First-principles data

Within rVV10, wulfenite (PbMoO4) in I41/a (remark: without LO-TO splitting) is found to have a highest optical phonon frequency at Γ of 836 1/cm. When it is measured, the highest zone-centre phonon is 876 cm⁻¹ (tetragonal wulfenite, powder, Raman spectroscopy).